formula  space group  system  functional  remark  result  experimental value
PtCu3(1 0 0)  I4/mmm  7.4 Å film  r2SCAN+SOC  -  surface energy 1.9 J/m2  -
MgScPd4Ga2  R-3m  -  optPBE-vdW  -  density of states within about 0.2 eV of the Fermi level 0.415 states/eV per atom  -
NpAu2Si2  I4/mmm  neutral Au-on-Si antisite, 25-atom cell, from the pure elements  PBEsol+D3(BJ)-ATM  doubtful: it includes the strain energy of another functional's geometry  formation energy 0.7 eV  -
Co4Ni3Ag  P2/m  neutral Ni on the Ag site, 32-atom cell, from the pure elements  r²SCAN  -  formation energy -1.2 eV  -
La2In2Zn2TeSe5  Pm  -  r²SCAN  -  electron effective mass 0.32 m_e  -
Cs2AgCoCl6  P-3m1  -  rSCAN  doubtful: it includes the strain energy of another functional's geometry  formation energy -1.4 eV/atom  -
K2TlFeO4  I-4  -  N12  not the ground state  formation energy -1.1 eV/atom  -
WMo5N3  P3m1  neutral Mo-on-W antisite, 36-atom cell  r²SCAN  -  mean outward shift of the defect site's first shell of neighbours 0.014 Å; largest shift of a host atom 0.015 Å  -
lutetium niobate (LuNbO4)  C2/m  -  r²SCAN  -  volume 15 Å³/atom  -
Zr4AsSe2S3  C2/m  -  SevenNet-0 (machine-learned potential)  -  bulk modulus 60 GPa  -
PdNi5(10-10)  P-62m  15.1 Å film  LDA  -  density of states within about 0.2 eV of the Fermi level 1.890 states/eV per atom; spin polarisation near the Fermi level -84.82 %; largest spin moment on one atom 0.762 μB  -
Ga2SnI6  R3  -  HISS  -  calculated band gap 3.0 eV  -
K4Na2AsBi  P-6m2  Se on the Bi site, 1 in 4  BLYP  doubtful  net spin moment of the cell 0.091 μB; largest spin moment on one atom 0.003 μB  -
TlCu3S2  C2/m  -  GGA-PBEsol  -  formation energy -0.2 eV/atom  formation enthalpy -159 kJ/mol (298 K, EMF)
TiCo2Pt  P4/mmm  Au on the Pt site, 25% Au  r²SCAN  doubtful: the cells may be in different spin or electronic states, so their differences needn't come from the stated change  change in volume per atom 4.269 %  -
Au4Cu  I4/mmm  -  GGA-PBEsol  -  bulk modulus 174 GPa  -
In2GaAl2As5(1 0 0)  C2  9.2 Å film  HSE  -  ionization potential 4.9 eV  -
Zr2VCoCu2  C2/m  -  r²SCAN  -  mean distance from Co to its 12 nearest neighbours 2.726 Å; mean distance from Cu to its 12 nearest neighbours 2.730 Å  -
Pa3As4  I-43d  neutral As interstitial, 28-atom cell, As-rich  r2SCAN+rVV10  -  formation energy 2.3 eV  -
Hf4Nb2C3N3  P2/m  neutral C interstitial, 24-atom cell, from the pure elements  optB86b-vdW  doubtful: it includes the strain energy of another functional's geometry  formation energy 5.2 eV  -
HfTiZr2Co2Si4  C222  -  PBEsol+SOC  -  magnetic moment 0.2 μB/atom  -
RuNi2Cu(11-20)  R3m  7.7 Å film  r²SCAN  -  surface energy 2.2 J/m2  -
CeSF  P4/nmm  (100) surface, 13.6 Å film  MS-PBEl  -  magnetic moment 0.3 μB/atom  -
Al2Si2P3Br3  P31m  2D form, 2 layers  GW (G0W0@r2SCAN)  -  calculated band gap 3.6 eV  -
Hf3Zr2C5  I4/mmm  (110) surface, 9.3 Å film  r2SCAN+SOC  -  density of states within about 0.2 eV of the Fermi level 0.141 states/eV per atom  -
Pt4Pd3(0 1 0)  Immm  3.9 Å film  LDA  doubtful: it includes the strain energy of another functional's geometry  surface energy 2.5 J/m2  -
Ru2Al3  I4/mmm  Cu on the Al site (next to 6 Al and 8 Ru), 1 in 15  SevenNet-0 (machine-learned potential)  -  substitution energy 2.1 eV  -
SrHOBr  C2/m  (010) surface, 4.2 Å film  HSE  -  calculated band gap 5.6 eV  -
NbSnS3Se  P3m1  Bi on the Sn site (next to 6 S), 1 in 6  optB88-vdW  doubtful: it includes the strain energy of another functional's geometry  substitution energy 1.4 eV  -
In2Al2PSb3  Cmm2  -  rSCAN  -  formation energy -0.3 eV/atom  -
MgScHf  -  (100)-oriented film, about 8 Å thick, with In for the outermost Mg  GGA-PBEsol  -  calculated band gap 0.0 eV  -
Sc3Zn4Si2(10-10)  P-62m  22.2 Å film  r2SCAN+D3(BJ)-ATM  -  work function 3.4 eV  -